Computed values

When K3LuI6 (space group Fm-3m) is calculated with PET-OMat-S (machine-learned potential), the atomic volume is 50.4 Å³ per atom.
We ran DFT-LDA on cobalt(II) metavanadate (CoV2O6) (space group C2/m) and found that its largest on-site spin moment is 2.357 μ_B. In experiments on it, the ordered moment is 4.77 μB (for Co, including a large orbital part, at 4 K, by neutron diffraction, on a powder).
When GaAl2N3 (space group Cm) is calculated with DFT (PBEsol), the hole effective mass mh* harmonically averaged over directions is 0.652 m_e.
We ran HSEsol on a free-standing 2D crystal of Al6Se5S and found that its ionization potential (IP) is 6.53 eV.
We ran DFT-LDA on WSSe (space group P-6m2) and found that its calculated minimum direct band gap is 1.509 eV. When WSSe (alloy, P63/mmc) is measured, the optical gap is 1.77 eV (1 layer, micro-photoluminescence peak).
We ran r2SCAN meta-GGA on elemental iron (Fe) (space group Im-3m) (started as Fmmm) and found that its magnetic moment is 2.60 μ_B/atom. Experiment gives it a saturation moment per atom of 2.2 μB (bcc).
We ran DFT (PBEsol) on FeCo2NiB4 (space group Amm2) (-1.2% uniaxial strain along [001]) and found that its atomic volume is 7.6 Å³ per atom.
We ran MACE-MPA-0 (machine-learned potential) on Cd2AsI (space group P-6m2) (at 2 GPa) and found that its atomic volume is 27.2 Å³ per atom.
We ran MACE-MPA-0+D3(BJ) (machine-learned potential) on Y3Sc4N7 (space group R-3m) (R-3m order with 14% unlike pairs) and found that its atomic volume is 12.6 Å³ per atom.
When RbCsGeF6 (space group P3m1) is calculated with HSE06@PBE, the calculated electronic band gap is 8.10 eV.
When a sheet of SnHgSe2 is calculated with r2SCAN meta-GGA, the calculated minimum direct band gap is 1.792 eV.
When HfZrS2Se2 (space group P-3m1) is calculated with PBE+D3(BJ), the lattice parameter along the a axis is 3.664 angstrom, the lattice parameter c is 11.83 angstrom, the ρ is 5.939 g/cm³ and the average nearest-neighbour interatomic distance is 2.611 angstrom.
When Ru5Rh (space group P-6m2) is calculated with DFT-LDA, the N(E) within ~0.2 eV of EF is 0.852 states/eV per atom.
When HfZr2MoC2N2 (space group Cm) (+2.25% biaxial strain in the (001) plane, other dimensions held) is calculated with MACE-MPA-0 (machine-learned potential), the total energy per atom referenced to zero strain is 16.47 meV atom⁻¹ and the mean biaxial stress (tension positive) is 8.984 GPa.
We ran r2SCAN meta-GGA on ordered In0.375Al0.625N (space group Pm) (on the lattice of Ga3Al5N8) and found that its calculated electronic band gap is 2.65 eV.
We ran DFT (PBEsol) on Ba3Ti2SnO9 (space group Cmmm) (remark: doubtful) and found that its electron effective mass is 1.41 m_e.